Calculated properties

MoTiN2 [Pmm2, orthorhombic] by PBEsol → ΔHf -1.33 eV per atom
VNbTi2O8 [Cmm2, orthorhombic], P = 12 GPa by PBEsol → electronic density of states near the Fermi level (within about 0.4 eV) 0.388 states/eV per atom, DOS spin polarization near EF 70.86 %, maximum atom-resolved spin moment 1.083 μB
molybdenum phosphide [P-6m2, hexagonal], -1.2% (0001) biaxial strain by r2SCAN → electronic density of states near the Fermi level (within about 0.2 eV) 0.338 states/eV per atom, mean Fermi velocity ⟨vF⟩ 6.923 10⁵ m/s
GaCoNa2O4 [C2/m, monoclinic] by r2SCAN (remark: without LO-TO splitting) → maximum zone-center phonon frequency (no LO-TO splitting) 594 cm^-1
Ta3LaO9 [C2/m, monoclinic], ε = +2% along [010], all other strain components zero by rev-vdW-DF2 (remark: doubtful) → directionally averaged hole effective mass (harmonic mean) 1.585 m_e
NiCo3Si4 [R3, rhombohedral], -0.75% (0001) biaxial strain by CHGNet 0.3.0 (machine-learned potential) → strain energy per atom 0.853 meV per atom, mean in-plane stress σ∥ (positive = tensile) -1.664 GPa
germanium monosulfide, isolated sheet, in the GeSe lattice by LDA (remark: without LO-TO splitting) → maximum zone-center phonon frequency (no LO-TO splitting) 348 cm^-1
VSiCSn [P3m1, trigonal] by PBE → electronic density of states near the Fermi level (within about 0.2 eV) 0.507 states/eV per atom, mean Fermi velocity ⟨vF⟩ 2.613 10⁵ m/s, DOS spin polarization near EF 54.97 %, maximum atom-resolved spin moment 2.818 μB
cubic BZO [Pm-3m, cubic], [001] axis strained uniaxially by -2.4% by MACE-MPA-0 (machine-learned potential) → volume 15.2 Å3/atom [experiment: unstrained BaZrO3 (Pm-3m): volume = 14.73 Å³/atom (diffraction)]
rock-salt HfC [Fm-3m] by PBE → volume 12.5 Å3/atom
KNbO3 [P4mm], +2.25% biaxial strain in the (001) plane by MACE-MPA-0 (machine-learned potential) → volume 14.0 Å3/atom [experiment: unstrained KNbO3 (P4mm): volume = 12.98 Å³/atom (diffraction)]
L12 SiNi3, in the PtNi3 lattice by WC → mean Fermi velocity ⟨vF⟩ 1.552 10⁵ m/s, maximum atom-resolved spin moment 0.000 μB